SnSi₄C₅ (R3m); DFT-PBEsol; transverse elastic wave velocity in the polycrystal 5.969 km/s; Debye temperature from elastic constants 871.5 K
PbSc₂HfO₆ (R3); DFT-r2SCAN (remark: without LO-TO splitting); highest optical phonon frequency at Γ 670 1/cm
ReAlB₄ (P6/mmm); RPA@r2SCAN (remark: doubtful: it includes the strain energy of another functional's geometry); E_f 0.09 eV per atom
Pd₄InGaAl₄ (C2/m); DFT-r2SCAN; lowest zone-center optical phonon frequency (negative if imaginary) 59.45 1/cm
Zr2S2SeTe (P3m1), +1.5% biaxial strain in the (0001) plane; rVV10; mean atomic volume 26.2 Å3/atom
β-ZrMo₂O₈, [100] axis strained uniaxially by -2%; PET-MAD-S 1.6 (machine-learned potential); mean atomic volume 13.1 Å3/atom; vs lab value: unstrained ZrMo2O8 (C2/c): volume 13.00 Å³/atom (diffraction)
Cs₂CaO₂ (P3̄m1); DFT-PBEsol; ε(0) 15.2
CuC₄N₃ (Ima2); GAM; ⟨ε_∞⟩ 3.640; polarization-averaged long-wavelength refractive index 1.908
BaNiSnGe₂ (I4mm); DFT-r2SCAN; mean atomic volume 22.1 Å3/atom
Ba₂Bi₂O₅ (P2₁/c); LAK (remark: doubtful: it includes the strain energy of another functional's geometry); E_f -2.14 eV per atom
Sc₃HfZr₂Ni₆ (C2/m), (001) plane strained biaxially by +2%; DFT-r2SCAN; lowest zone-center optical phonon frequency (negative if imaginary) -43.16 1/cm
LiCaP (P6̄2m); optB88-vdW; E_f -1.20 eV per atom
Ca₅As₈ (C2/m); DFT-PBEsol (remark: doubtful); ⟨ε_∞⟩ 13.82; polarization-averaged long-wavelength refractive index 3.718
LuWN3 (Ama2); DFT-HSE06; calculated minimum direct band gap 2.911 eV
Cd₄ZnSeTe₄ (R3m); AM05 (remark: doubtful: it includes the strain energy of another functional's geometry); E_f -0.37 eV per atom
MoN2F4 (P-1), at 4 GPa; r2SCAN+rVV10; largest N–ligand distance in the first coordination shell 1.093 Å; volume strain ε_V -15.85 %
2H-YCuO₂; DFT-PBEsol; lowest zone-center optical phonon frequency (negative if imaginary) 37.48 1/cm; κ_l,avg (300 K) 16.64 W/(m K); in-plane (⊥ c) lattice thermal conductivity at room temperature 15.17 W/(m K); direction-averaged lattice contribution to the thermal conductivity at room temperature with every element isotopically pure 16.88 W/(m K)
Ca₂MgSe₃ (Immm); MACE-MPA-0 (machine-learned potential); K_0 51 GPa
TiSnS₂Se₂ (P3̄m1), constrained to the TiPtS₂Se₂ lattice; rVV10 (remark: without LO-TO splitting); highest optical phonon frequency at Γ 315 1/cm
Pd₄AuIn (C2/m), under an applied pressure of 9 GPa; DFT-PBEsol (remark: without LO-TO splitting); highest optical phonon frequency at Γ 226 1/cm
ZrPtPdZn (I4̄m2); DFT-r2SCAN; density 11.80 g/cc; ⟨d_NN⟩ 2.808 Å; a-axis length 4.100 Å; lattice constant c 7.673 Å; average Zr-site bond length (12 nearest neighbors) 2.838 Å
HfZrPtN (P6̄m2); r2SCAN-L; mean atomic volume 15.6 Å3/atom
chalcopyrite AgInS2 (I-42d); WC; E_f -0.48 eV per atom
Tl₂Na₂TiTe₄ (C222); DFT-PBEsol; mean atomic volume 40.0 Å3/atom
Al₃GaN₂AsSb (Pmm2); DFT-PBEsol (remark: doubtful: the cell and its end members may not have kept one structure); formation energy referenced to the Pmm2 phases of Al₄N₂AsSb and Ga₄N₂AsSb -74.16 meV per atom
Li₃MoO₃F₃ (R3), (0001) plane strained biaxially by -2%; PET-MAD-S 1.6+D3(BJ) (machine-learned potential); strain energy per atom 3.955 meV per atom; mean in-plane stress σ_∥ (positive = tensile) -3.318 GPa
In₆PAs₅ (P3m1); PET-MAD-S 1.6+D3(BJ) (machine-learned potential); arithmetic mean of the Voigt and Reuss shear moduli 26.56 GPa; aggregate Young's modulus Y (VRH) 69.36 GPa; elastic stiffness c11 96.96 GPa; elastic stiffness c12 45.68 GPa; elastic stiffness c13 33.41 GPa; elastic stiffness c33 117.5 GPa
YGaCO (R3̄m), [11̄00] axis strained uniaxially by -4.5%; CHGNet 0.3.0 (machine-learned potential); strain energy per atom 12.63 meV per atom; uniaxial normal stress (compression negative) -6.259 GPa
Ga₃Al₂P₄As (R3m); vdW-DF3-opt1 (remark: doubtful: it includes the strain energy of another functional's geometry); E_f -0.47 eV per atom
Y3ScO6 (R-3), +2% uniaxial strain along [11-20]; MACE-MPA-0 (machine-learned potential); mean atomic volume 14.6 Å3/atom
SeO2 (C2/c); rVV10; lowest zone-center optical phonon frequency (negative if imaginary) 86.87 1/cm
NbTiCN (P2/m); DFT-HSE06; calculated band-gap energy 0.00 eV